Calculated properties

crystal  space group  method  result  experiment
CoBr₂  Pnnm, no. 58  r²SCAN+U+rVV10  largest atomic moment 2.65 μB; magnetisation 0.00 T; lead of parallel spins over the best other order -36 meV per magnetic atom  CoBr2 (hexagonal, P-3m1): ordered moment 2.8 μB (for Co, neutron diffraction)
Ta2Se  P4/nmm  optB86b-vdW  volume 18.9 Å³ per atom  volume 18.67 Å³/atom (diffraction)
Li₂MnNi₄Ga₃  R3m, no. 160  DFT (r2SCAN)  density 7.08 g/cm³; energy above competing phases 1 meV/atom; cohesive energy 3.71 eV/atom; states at Fermi level 0.37 per eV per atom  -
PtAsP  P2₁3, no. 198  DFT (r2SCAN)  volume 16.8 Å³ per atom  -